DFT results

Task: estimate the HSE06+D3 result for Tb4GaSbS9 (Aea2) (remark: 4f levels left out).
Answer: calculated least direct gap 3.13 eV
In the lab, it shows a band gap of 2.44 eV (orthorhombic).

Q: What does DFT-PBE give for Li2 O6 Te1 W1 (P2<sub>1</sub>/c)?
A: The volume is 12.7 Å³ per atom.
In the lab, Li2 O6 Te1 W1 (P21/c) shows a volume of 12.21 Å³/atom (293 K, diffraction).

Q: What does HSE06+D3 give for Cs (Im-3m)?
A: The net moment is 0.00 μB per atom.

Task: estimate the r2SCAN0 result for perovskite lanthanum rhodate.
Answer: calculated least direct gap 3.22 eV
As measured, it has a band gap of 1.6 eV (perovskite, approximate value).

Q: What does r2SCAN+rVV10, with HSE06's ε∞ give for thortveitite-type Mn2P2O7 (C2/m)?
A: The static permittivity is 9.2.
When Mn2P2O7 (C2/m) is measured, the static permittivity is 7.34 (powder, microwave dielectric measurement).

Task: estimate the revPBE result for pentatitanium trisilicide (P6<sub>3</sub>/mcm).
Answer: spin moment of Ti 0.00 μB

Q: What does optB88-vdW give for Ca3Al2Si3O12 (Ia-3d)?
A: The elastic constant C33 is 308 GPa, the elastic constant C44 is 98.0 GPa and the elastic constant C66 is 98.0 GPa.
As measured, it has a C44 of 105 GPa (295 K, Brillouin scattering).

Q: What does vdW-DF3-opt2 give for Y3Ga5O12 (Ia-3d)?
A: The lattice constant a is 12.329 Å.
In the lab, it shows a = 12.277 Å (cubic).

Q: What does DFT-PBE give for orthoferrite YbFeO3 (Pnma)?
A: The spin moment of Yb is 0.55 μB and the spin moment of Fe is 2.59 μB.

Q: What does DFT-HSE06 give for B3 magnesium sulfide?
A: The lattice constant a is 5.665 Å.
As measured, it has a = 5.62 Å (zincblende).

Task: estimate the MACE-MPA-0 (a learned potential that was trained on PBE), at its own relaxed structure and not DFT's result for tantalum tetrachloride (C2/m) (remark: in space group Immm).
Answer: energy of formation -1.30 eV per atom
Experiment gives TaCl4 (C2/m) a formation enthalpy of -705 kJ/mol (monoclinic, 298 K).

Task: estimate the r2SCAN0 result for lanthanum sulfide (La<sub>3</sub>S<sub>4</sub>) (I-43d).
Answer: lattice constant a 8.739 Å
In experiments on it, a = 8.748 Å (Th3P4 type).

Q: What does DFT-r2SCAN give for thallium arsenic selenide (R3m)?
A: The isotropic shear modulus is 5.24 GPa, the isotropic Young's modulus is 14.4 GPa, the isotropic Poisson's ratio is 0.371, the elastic constant C11 is 24.6 GPa, the elastic constant C12 is 14.6 GPa and the elastic constant C13 is 15.7 GPa.
Experiment gives Tl3AsSe3 (R3m) a C11 of 33.9 GPa (acoustic velocity).

Task: estimate the optB86b-vdW result for niobium.
Answer: net moment 0.00 μB per atom

Q: What does revTPSS give for rock-salt SrO (Fm-3m)?
A: The bulk modulus is 89 GPa.
Measurements on it find a bulk modulus of 91.2 GPa (adiabatic).

Task: estimate the DFT-HSE06 result for vacancy-ordered double perovskite cesium tin(IV) iodide.
Answer: lattice constant a 11.951 Å
Experiment gives Cs2SnI6 (Fm-3m) a = 11.67 Å.

Task: estimate the G0W0@r2SCAN, plus r2SCAN's shift by spin-orbit coupling result for potassium sodium tin selenide (K<sub>3</sub>NaSn<sub>3</sub>Se<sub>8</sub>) (P4/nbm) (on the r2SCAN+rVV10 structure).
Answer: calculated least direct gap 2.87 eV

Q: What does DFT-PBE give for EuCdGeSe4 (Ama2)?
A: The lattice constant a is 10.842 Å, the lattice constant b is 10.729 Å and the lattice constant c is 6.743 Å.
When it is measured, a = 10.752, b = 10.627, c = 6.674 Å (293 K, X-ray diffraction, on the paper's own axes).

Task: estimate the rev-vdW-DF2 result for CaFe4Sb12 (Im-3).
Answer: net moment 0.11 μB per atom

Q: What does r2SCAN+rVV10 give for Al2W3O12 (Pbcn) (remark: without LO-TO splitting)?
A: The top optical phonon is 1062 cm⁻¹.

Q: What does HSEsol give for AlB2-type ScB2 (P6/mmm)?
A: The elastic constant C33 is 420 GPa, the elastic constant C44 is 205 GPa and the elastic constant C66 is 250 GPa.

Task: estimate the PBE+D3 result for Bi2MnTe4 (R-3m) (remark: D3 may have made this false).
Answer: bulk modulus 39 GPa

Task: estimate the r2SCAN+rVV10 result for chalcopyrite CuGaTe2 (I-42d).
Answer: isotropic shear modulus 28.3 GPa, isotropic Young's modulus 72.9 GPa, isotropic Poisson's ratio 0.289, elastic constant C11 81.9 GPa, elastic constant C12 45.6 GPa and elastic constant C13 45.6 GPa
When it is measured, the Young's modulus is 60.4 GPa (chalcopyrite, ultrasound).

Q: What does DFT (LDA) give for scandium silicide (Sc<sub>5</sub>Si<sub>3</sub>) (P6<sub>3</sub>/mcm)?
A: The lattice constant a is 7.754 Å and the lattice constant c is 5.689 Å.
Experiment gives it a = 7.861, c = 5.812 Å (Mn5Si3 type).